DFT results

Ti3InN4 (Pm-3m)
functional: LDA
volume: 10 Å³/atom

Ta2NbV3N6 (P-6), +3% biaxial strain in the (0001) plane, other dimensions held
functional: r2SCAN
mean distance to the nearest neighbour: 2.026 Å
shortest distance from Ta to its first shell of neighbours: 2.169 Å
longest distance from Ta to its first shell of neighbours: 2.170 Å

L12 Ag3In, +1% uniaxial deformation along [001]
functional: MACE-MPA-0 (machine-learned potential)
remark: without LO-TO splitting
highest zone-center phonon frequency: 132 cm-1

Si5C4Ge (R3m)
functional: PBE
calculated band gap: 0.0 eV

Sr2TiRuS6 (I4/m)
functional: MACE-MPA-0 (machine-learned potential)
lowest optical phonon at the zone centre (negative if imaginary): -161.6 cm⁻¹

TiTaRuCu (F-43m), (001)-plane biaxial strain: -0.8%
functional: PBE
density: 10.73 g/cm³
mean distance to the nearest neighbour: 2.704 Å
shortest distance from Cu to its first shell of neighbours: 2.704 Å
longest distance from Cu to its first shell of neighbours: 2.704 Å
strain normal to the (001) plane: 1.526 %

Fe7Ni (Im-3m), +0.8% biaxial strain in the (111) plane
functional: CHGNet 0.3.0 (machine-learned potential)
volume: 12 Å³/atom

ScBN2 (P-6m2)
functional: rev-vdW-DF2
density: 2.293 g/cm³
mean distance to the nearest neighbour: 1.828 Å
lattice constant a: 3.165 Å
lattice constant c: 6.993 Å
mean distance from the Sc site to its 3 nearest neighbours: 1.828 Å

La2NiSiSe6 (P4/mmm), pressurized to 5 GPa
functional: PBEsol
volume: 21 Å³/atom

VReSe2S2, two-dimensional structure, -0.5% in-plane uniaxial strain perpendicular to the shortest lattice vector
functional: PBE
calculated band gap: 1.1 eV

TiCuAl (P3m1)
functional: PBE
remark: without LO-TO splitting
highest zone-center phonon frequency: 286 cm-1

Mg2SnGeO6 (R3)
functional: PBE+D3
remark: doubtful: it includes the strain energy of another functional's geometry
formation energy: -2.2 eV/atom

fcc Ti
functional: rev-vdW-DF2
volume: 17 Å³/atom
observed: Ti (P63/mmc): volume = 17.66 Å³/atom (diffraction)

KLaCrO3 (C2), (001)-plane biaxial strain: +2.4%
functional: r2SCAN
largest spin moment on one atom: 2.675 μB

WMoO6 (P4/mmm), pressurized to 10 GPa
functional: r2SCAN
calculated smallest direct gap: 0.623 eV

Al3B5As8 (Pm), pressurized to 2 GPa
functional: LDA
volume: 16 Å³/atom